orthorhombic SnF2: calculated and measured properties

Volume
- calculated, r2SCAN: 18.26 Å³/atom
- calculated, r2SCAN+rVV10: 17.01 Å³/atom
- calculated, PET-MAD-S 1.6 (machine-learned potential): 18.02 Å³/atom
- calculated, PET-OMat-S (machine-learned potential): 19.41 Å³/atom
- calculated, optB86b-vdW: 17.33 Å³/atom
- calculated, SevenNet-l3i5 (machine-learned potential): 19.11 Å³/atom
- calculated, rev-vdW-DF2: 17.27 Å³/atom
- calculated, PBEsol: 17.47 Å³/atom
- calculated, vdW-DF-cx: 17.3 Å³/atom
- calculated, PBE: 19.36 Å³/atom
- lab: 18.11 Å³/atom (diffraction)